Experiment gives ReK2Cl6 (Fm-3m) a volume of 26.64 Å³/atom (diffraction). PBE gives antifluorite ReK2Cl6 (Fm-3m, No. 225) (remark: not the ground state) a V/N of 28 A^3/atom. MACE-MPA-0 (machine-learned potential) predicts that GaInSc2O6 (R3, No. 146) (ε_biax = -0.75% in the (10-10) plane) has a V/N of 12 A^3/atom. MACE-MPA-0 (machine-learned potential) gives SnSiO4 (P21) a V/N of 16 A^3/atom. When FeTe (P4/nmm) is measured, the ordered moment is 2.3 μB (for Fe, approximate). PBE gives hexagonal FeTe (P63/mmc, No. 194) a density of electronic states g(E) within roughly 0.2 eV on either side of the Fermi level of 0.995 states/eV per atom, an average band velocity magnitude at EF of 2.811 10⁵ m/s, an electron spin polarization in an energy window around EF of -33.59 % and a maximum atom-resolved spin moment of 1.884 μB. PET-OMat-S (machine-learned potential) gives MnPt2Fe (Pmmm, No. 47) (under uniaxial strain of -1% in the [010] direction) a V/N of 13 A^3/atom. PBEsol gives Pt4TiSi3 (Pm) (-1.6% biaxial strain in the (010) plane) an a-axis length of 5.655 angstrom, a b-axis lattice constant of 3.768 angstrom, a lattice parameter c of 5.750 angstrom, a crystallographic density Dx of 12.40 g/cc, an average nearest-neighbor distance of 2.415 angstrom and a minimum first-shell distance around Pt of 2.358 angstrom. rigid-ion Morse (force field) gives delafossite AlCuO2 (R-3m, No. 166) (ε_biax = +0.8% in the (0001) plane) an energy relative to the unstrained structure of 1.497 meV atom⁻¹ and an average of the two in-plane principal stresses (tension taken as positive) of 2.995 GPa. PBE+D3 gives PbSrSn2O6 (I-42m) (remark: doubtful: it includes the strain energy of another functional's geometry) a formation energy of -1.8 eV/atom. HSEsol gives GaBO3 (R-3c) (on the lattice of InBO3) a calculated lowest direct bandgap of 3.295 eV. LDA+U gives cubic RbCdF3 (Pm-3m) a V/N of 16 A^3/atom. LAK gives MoNbC (P4/nmm, No. 129) a density of electronic states g(E) within roughly 0.2 eV on either side of the Fermi level of 0.494 states/eV per atom. PBEsol gives AlInS3 (R-3c, No. 167) an effective mass of electrons of 0.12 mₑ.